Computed values

derived from a Pourbaix diagram (r2SCAN+U, with tabulated energies of ions and oxides) gives Bi2 Mn3 O9 (P2/m) a worst-case Pourbaix instability ΔG_pbx normalised per manganese atom (pH = 14, E = 0.6 to 1.5 V) of 1.14 eV.

derived from a Pourbaix diagram (r2SCAN+rVV10, with tabulated energies of ions and oxides) predicts that H1 Mn2 O6 Sc1 (Cm) has a worst-case Pourbaix instability ΔG_pbx normalised per manganese atom (pH = 14, E = 0.6 to 1.5 V) of 0.49 eV.